DFT results

Na2P2S6 in P21/m | diffusion Monte Carlo on cohesion (with LDA's fixed nodes) | E_coh (DMC) 3.32 eV/atom
PbPr2Si2S8 in Cc | r²SCAN | ion-clamped dielectric constant (r²SCAN) 5.81
TaNi2Te2 in Pnma | r²SCAN+rVV10 | formation enthalpy -0.39 eV/atom
La2SnO2 in I4/mmm | r²SCAN | crystal density 5.95 g/cm3 | ΔE vs. competing phases -10 meV/atom | cohesive energy E_c 6.10 eV/atom | DOS at E_F 0.31 per eV per atom
CaIn in Pm-3m | r²SCAN | crystal density 4.55 g/cm3 | ΔE vs. competing phases 7 meV/atom | cohesive energy E_c 2.82 eV/atom | DOS at E_F 0.43 per eV per atom
CaB2C2 in I4/mcm | diffusion Monte Carlo on cohesion (with LDA's fixed nodes) | E_coh (DMC) 6.231 eV/atom
(110)-oriented A15 Cr3Si surface, spin-restricted | GGA-PBEsol | surface energy 3.54 J/m²
AlCrSbO6 in P4_2nm | HSE | calculated energy gap 2.09 eV
swedenborgite BaCaFe4O7 in Pna2_1 | r²SCAN+U | bulk modulus K 99 GPa
YIn3Se6 in R3 | r²SCAN | net magnetization 0.00 Bohr magnetons per atom
Sr5Mn5O13 in P4/m | r²SCAN | formation enthalpy -2.64 eV/atom
Te2O5 in P21 | r²SCAN+rVV10 | calculated energy gap 2.48 eV
Mn2CoGa in Fm-3m | r²SCAN | net magnetization 2.12 Bohr magnetons per atom [experiment: Mn2CoGa (F-43m): saturation moment per atom = 0.495 μB (polycrystal, 5 K, SQUID)]
SrAl2Se4 in Cccm | r²SCAN | bulk modulus K 34 GPa
Pd2AgBi in Fm-3m | r²SCAN+rVV10 | average volume per atom 17.9 Å³/atom
Cr3Pt in Pm-3n | r²SCAN | bulk modulus K 122 GPa